DFT results

Crystal	Symmetry	expt.	Functional	Result
cubic ThRh₃ intermetallic	Pm-3m, cubic	a = 4.173 Å (diffraction)	BEEF-vdW	lattice constant a 4.153 Å
monoclinic indium sulfide (In₆S₇)	P2₁/m, monoclinic	a = 9.09, b = 3.887 Å (crystal structure determination, on the paper's own axes)	vdW-DF-cx	lattice constant a 9.084 Å; lattice constant b 3.884 Å; lattice constant c 17.079 Å; cell angle β 101.72 degrees
fcc Ca	Fm-3m, cubic	a = 5.58 Å	LAK	lattice constant a 5.564 Å
L12 Pd₃Y	-	a = 4.076 Å (ordered Cu3Au type)	r²SCAN+D3	lattice constant a 4.069 Å